Computed values

| crystal | space group | system | method | result | measured |
|---|---|---|---|---|---|
| ZrBeSi | P63/mmc | +1.5% biaxial strain in the (10-10) plane, other dimensions held | HSE06 | calculated electronic band gap 0.00 eV | - |
| Sc2AlGaO6 | R3 | +2.4% biaxial strain in the (0001) plane | GLLB-SC | calculated E_g (direct) 7.035 eV | - |
| Nd3Co4Ga4 | No. 217 | - | PBE | unit cell dimension a 7.405 Å | - |
| In2PAs | P3m1 | - | LDA | B_0 65 GPa | - |
| CoGe | Pm-3m | - | r2SCAN | mean atomic volume 12.2 A^3/atom | - |
| TaW3S8 | No. 25 | biaxially strained by -1% in the (010) plane | PBE+D3(BJ) | mean atomic volume 17.4 A^3/atom | - |
| Li2TiMoO6 | No. 123 | at a pressure of 5 GPa | PET-MAD-S 1.6 (machine-learned potential) | mean atomic volume 11.0 A^3/atom | - |
| B6N5As | No. 8 | at a pressure of 12 GPa | PET-MAD-S 1.6 (machine-learned potential) | mean atomic volume 6.8 A^3/atom | - |
| loellingite iron diarsenide | - | - | LAK | calculated E_g (direct) 0.842 eV | - |
| ordered Na0.5Li0.5S | No. 194 | -0.8% uniaxial deformation along [1-100] | RPBE | calculated electronic band gap 1.05 eV | - |
| zinc-blende GaP | F-43m | - | SCAN | mean atomic volume 20.5 A^3/atom | volume = 20.24 Å³/atom (diffraction) |
| AlB2-type yttrium diboride | - | - | LDA+SOC | DOS within ~0.2 eV of E_F 0.334 states/eV per atom; avg. Fermi velocity v_F 5.933 10⁵ m/s | - |